DFT results

Formula  Space group  System  Theory  Volume [Å³ per atom]  experiment
O₈SnTi₂Zr  Pmm2  at 6 GPa  SevenNet-l3i5 (machine-learned potential)  11  -
hcp Rh  P63/mmc  +0.8% uniaxial strain along [11-20]  DFT (PBEsol)  14  unstrained Rh (Fm-3m): volume = 13.75 Å³/atom (diffraction)
O₂Si  Cmce  +1% uniaxial strain along [010]  BKS (force field)  17  unstrained O2Si (P3221): volume = 13.03 Å³/atom (diffraction)
WTaSi4  Cmmm  -  PET-OMAD-S (machine-learned potential)  14  -